Calculated properties

PBE predicts that brownmillerite-type Sr2In2O5 (-0.8% strain applied along the [100] axis) (remark: doubtful) has a hole eff. mass (directional harmonic avg.) of 0.797 m0.
PBE predicts that rhombohedral scandium gallium aluminum oxide ScGaAl2O6 (space group R3, no. 146) ((0001)-plane biaxial strain: +4.5%) has an energy relative to the unstrained structure of 50.54 meV/atom and an average in-plane normal stress (+ tensile, − compressive) of 17.48 GPa.
PET-OMat-S (machine-learned potential) gives orthorhombic Ge3Si5 (space group Pmm2, no. 25) (+3% equibiaxial strain in (001), other strain components zero) (remark: without LO-TO splitting) a highest Γ-point phonon frequency of 451 cm-1.
PW91 predicts that PdCuSn8 (space group C222) (-1.2% uniaxial strain along [100]) has a density of states within about 0.2 eV of the Fermi energy of 0.416 states/eV per atom.
PBEsol predicts that rhombohedral indium aluminum phosphide InAlP2 (space group R-3m, no. 166) has a volume per atom of 18.1 Å^3/atom.
RPBE gives FeSi2 (space group Fmmm) (on the lattice of FeGe2) a density of states within about 0.4 eV of the Fermi energy of 0.406 states/eV per atom and a largest on-site spin moment of 1.323 μ_B.
PBEsol predicts that orthorhombic vanadium manganese aluminum boride VMnAl2B2 (space group Amm2, no. 38) ((001)-plane biaxial strain: +1%) has a volume per atom of 10.4 Å^3/atom.
PBE predicts that tetragonal LaSi2NbO8 (space group I-4m2, no. 119) (+2.4% equibiaxial strain in (100), other strain components zero) has a calculated smallest direct gap of 2.185 eV.
AM05 gives cubic BaZrO3 (space group Pm-3m, no. 221) ((110)-plane biaxial strain: +2%) an energy relative to the unstrained structure of 10.72 meV/atom and an average in-plane normal stress (+ tensile, − compressive) of 5.747 GPa.
LDA gives cubic perovskite SrTiO3 ((111)-plane biaxial strain: -1%) an energy relative to the unstrained structure of 3.019 meV/atom and an average in-plane normal stress (+ tensile, − compressive) of -4.085 GPa.
PBEsol predicts that rhombohedral iron cobalt zinc silicide Fe2Co4ZnSi (space group R-3m, no. 166) (remark: doubtful) has a density of states within about 0.2 eV of the Fermi energy of 0.314 states/eV per atom and a spin polarization ratio near the Fermi energy of 41.44 %.
LDA predicts that wurtzite CuI (space group P63mc, no. 186) (-0.8% strain applied along the [0001] axis) has a volume per atom of 26.1 Å^3/atom. When unstrained CuI (P63mc) is measured, the volume is 28.51 Å³/atom (diffraction).
PBE+D3(BJ) predicts that tetragonal gold tungsten sulfide Au2WS4 (space group P-42m, no. 111) (-1.5% strain applied along the [110] axis) has a unit-cell edge length a of 5.697 Å, a c-axis length of 5.159 Å, a mass per unit volume of 7.004 g cm⁻³, an average nearest-neighbor distance of 2.328 Å, a d_min(W–first shell) of 2.271 Å and a largest W–ligand distance in the first coordination shell of 2.271 Å.
r2SCAN gives Li3PS4 (space group I-42m) a me* of 1.14 m0.
PBE predicts that monoclinic GaAl3B2As6 (space group Cm, no. 8) (-1.5% equibiaxial strain in (001), other strain components zero) has a me* of 0.24 m0.
r2SCAN gives orthorhombic CoNiCuAl3 intermetallic (space group Cmcm, no. 63) (under 9 GPa) a unit-cell edge length a of 4.064 Å, a lattice parameter b of 8.316 Å, a c-axis length of 8.217 Å, a mass per unit volume of 6.269 g cm⁻³, an average nearest-neighbor distance of 2.398 Å and a d_min(Co–first shell) of 2.377 Å.
GLLB-SC predicts that NaInO2 (space group R-3m) (+2.4% biaxial strain in the (0001) plane, other dimensions held) has a me* of 0.37 m0.
PBE gives orthorhombic tantalum hafnium silicide Ta3Hf5Si8 (space group Pmm2, no. 25) (fixed Ta3Ti5Si8 cell) a density of states within about 0.4 eV of the Fermi energy of 0.482 states/eV per atom.
PBEsol predicts that cubic strontium zirconium iron oxide Sr2ZrFeO6 (space group Fm-3m, no. 225) (-1.6% strain applied along the [110] axis) has a density of states within about 0.2 eV of the Fermi energy of 0.355 states/eV per atom, a spin polarization ratio near the Fermi energy of -99.99 % and a largest on-site spin moment of 1.681 μ_B.
SevenNet-l3i5 (machine-learned potential) gives orthorhombic niobium rhenium boride NbReB (space group Fmmm, no. 69) (+1.5% strain applied along the [001] axis) a volume per atom of 12.7 Å^3/atom.
MACE-MPA-0+D3(BJ) (machine-learned potential) gives orthorhombic scandium tantalum oxide ScTaO4 (space group Cmmm, no. 65) ((001)-plane biaxial strain: -0.8%) an energy relative to the unstrained structure of 1.761 meV/atom and an average in-plane normal stress (+ tensile, − compressive) of -2.981 GPa.
PBE gives monoclinic PdNi3 intermetallic (space group C2/m, no. 12) (+0.8% strain applied along the [001] axis) a unit-cell edge length a of 8.109 Å, a lattice parameter b of 3.639 Å, a c-axis length of 7.363 Å, a mass per unit volume of 9.674 g cm⁻³, an average nearest-neighbor distance of 2.501 Å and a d_min(Pd–first shell) of 2.545 Å.
PET-OMat-S (machine-learned potential) predicts that tetragonal FeCoPt intermetallic (space group I4mm, no. 107) has a GH of 39.79 GPa, a VRH-averaged elastic modulus E of 111.3 GPa, a C11 of 266.5 GPa, a C12 of 94.21 GPa, a C13 of 184.7 GPa and a C33 of 202.4 GPa.
PBEsol gives orthorhombic chromium aluminum boride Cr2AlB2 (space group Cmmm, no. 65) ((100)-plane biaxial strain: +0.5%) a volume per atom of 9.3 Å^3/atom.